Computed values

Within PBE, NaCl-type LiH is found to have an atomic volume of 8.2 Å^3/atom. In experiments on it, the volume is 8.16 Å³/atom (diffraction).
Within PBEsol, C7 Si4 Sn5 [P3m1] is found to have an atomic volume of 14.6 Å^3/atom.
Within PBEsol, Fe2 Mn1 [Cmme] is found to have an atomic volume of 10.7 Å^3/atom.
Mo1 N2 W1 [P6_3/mmc] was studied in PET-MAD-S 1.6 (machine-learned potential), where its atomic volume equals 10.0 Å^3/atom.
Mo1 Sn2 [I4/mmm] was studied in PBE, where its atomic volume equals 19.8 Å^3/atom.
Within PBEsol, Ag1 Au4 In1 [R3] is found to have an atomic volume of 17.4 Å^3/atom.
Bi2 Nb1 Ta1 [Cm] was studied in PBEsol, where its atomic volume equals 22.4 Å^3/atom.
L12 TiPt3 [Pm-3m] was studied in r²SCAN, where its atomic volume equals 15.1 Å^3/atom. In experiments on it, the volume is 14.80 Å³/atom (diffraction).
Ge1 Si3 Sn4 [Pm] (-2% strain applied along the [010] axis) was studied in PET-OMAD-S (machine-learned potential), where its atomic volume equals 26.9 Å^3/atom.
Within CHGNet 0.3.0 (machine-learned potential), Be2 Mg1 N2 [P-3m1] is found to have an atomic volume of 7.7 Å^3/atom. Experiment gives it a volume of 7.70 Å³/atom (diffraction).
As1 Mn2 Sb1 Zn2 [P4mm] was studied in PBEsol, where its atomic volume equals 15.5 Å^3/atom.
Within PBE, HfNbN2 [P-6m2] is found to have an atomic volume of 11.2 Å^3/atom.